When Sr2ZnNAs in P2_1/m (keeping the Ba2ZnNAs lattice) is calculated with PBEsol+D3(BJ), the calculated smallest direct gap is 0.212 eV.

When SrIn2P2 in R-3m (keeping the CaIn2P2 lattice) is calculated with r²SCAN, the calculated smallest direct gap is 0.922 eV.

When Na4RaP2 in R-3m is calculated with HSE06, the calculated smallest direct gap is 1.355 eV.

When K2NaIrF6 in Fm-3m is calculated with HSE06, the calculated smallest direct gap is 4.585 eV.

We ran PBEsol on Al2In2PAsSb2 in Fmm2 (+2% uniaxial strain along [100]) and found that its calculated smallest direct gap is 0.381 eV.

When Sr4Br3Cl5 in Pm (shear strain of +1.8% between the [100] and [010] directions) is calculated with DSH, the calculated smallest direct gap is 8.044 eV.

We ran HISS on B4P2BiSb in P-4m2 and found that its calculated smallest direct gap is 1.310 eV.

We ran r²SCAN on zinc blende gallium mononitride ((110) in-plane biaxial strain of +1%) and found that its calculated smallest direct gap is 1.958 eV. In experiments on unstrained GaN (zincblende, F-43m), the band gap is 3.3 eV (0 K).

When ScAlN2 in I4_1/amd ((001) in-plane biaxial strain of +1.5%) is calculated with GLLB-SC, the calculated smallest direct gap is 2.658 eV.

When CdPtSn2O6 in Cmmm (under uniaxial strain of +0.75% in the [001] direction) is calculated with HSE06 (remark: doubtful), the calculated smallest direct gap is 1.483 eV.

We ran HSE06 on In2Al4P5As in P3m1 (keeping the In2Al4P5Sb lattice) and found that its calculated smallest direct gap is 2.137 eV.

We ran BEEF-vdW on CaGe3S4 in Pm (under biaxial strain of +2.4% in the (010) plane, other dimensions fixed) and found that its calculated smallest direct gap is 0.900 eV.

We ran PBEsol on CaHfN2 in I4_1/amd (remark: doubtful: the gap is so narrow that the bands may be crossed or inverted) and found that its calculated smallest direct gap is 0.095 eV.

We ran r²SCAN on Cd2Zn3S2Se3 in Imm2 (under uniaxial strain of -2.25% in the [010] direction, other dimensions fixed) and found that its calculated smallest direct gap is 1.592 eV.

We ran HSE06 on KNa4I5 in R-3m and found that its calculated smallest direct gap is 4.638 eV.

When Sc3AlN4 in I4/mmm is calculated with HSEsol, the calculated smallest direct gap is 1.308 eV.

When Cs3TaS2Se2 in Fmm2 (under biaxial strain of +2% in the (001) plane, other dimensions fixed) is calculated with HSE06, the calculated smallest direct gap is 3.391 eV, the energy relative to the unstrained cell is 3.371 meV/atom and the mean in-plane stress, positive in tension is 0.633 GPa.

When Li2CuGaF6 in C2/m is calculated with TASK, the calculated smallest direct gap is 4.117 eV.

We ran rev-vdW-DF2 on Al3PAsSb in C222 (keeping the Ga3PAsSb lattice) and found that its calculated smallest direct gap is 0.866 eV.

When LaTeO3F in P-1 (under uniaxial strain of +1% in the [100] direction, other dimensions fixed) is calculated with HSE06, the calculated smallest direct gap is 5.179 eV.

When ZnTl2SnP4 in I-42m is calculated with HSE06, the calculated smallest direct gap is 0.571 eV.

When CdBe2S2Se in Imm2 (+1.6% uniaxial strain along [100], other dimensions held) is calculated with HSE06, the calculated smallest direct gap is 2.822 eV.

We ran HSE06 on GeSi4 in I-4m2 and found that its calculated smallest direct gap is 1.057 eV.

When InAl3N4 in P3m1 (keeping the GaAl3N4 lattice) is calculated with GLLB-SC, the calculated smallest direct gap is 2.962 eV.

We ran LDA on MgZnC4N4S4 in I-4 (remark: doubtful: it relaxed to a cell whose proportions differ from the given one's by over 8%) and found that its calculated smallest direct gap is 3.737 eV.

We ran RS-DDH on Ca2NBr (calcium nitride bromide) in R3m and found that its calculated smallest direct gap is 3.985 eV.

When Pb2Ge2STe3 in R3m ((0001) in-plane biaxial strain of +2.4%) is calculated with RS-DDH, the calculated smallest direct gap is 1.011 eV.

We ran HSE06+D3(BJ) on Sb4TeSe5 in Cm and found that its calculated smallest direct gap is 0.268 eV.

When Ga2AlBN4 in P-42m (shear strain of +2.25% between the [100] and [001] directions) is calculated with DSH, the calculated smallest direct gap is 4.675 eV.

When BaCF in C2/m (+2.4% biaxial strain in the (001) plane, other dimensions held) is calculated with HSE06, the calculated smallest direct gap is 4.789 eV.

When wolframite-type magnesium wolframate ((001) in-plane biaxial strain of +2%) is calculated with PBEsol, the calculated smallest direct gap is 3.423 eV. When unstrained MgWO4 (wolframite, monoclinic, P2/c) is measured, the band gap is 4.06 eV.

When MgZn3S3Se in Amm2 ((001) in-plane biaxial strain of -1%) is calculated with SCAN, the calculated smallest direct gap is 2.432 eV.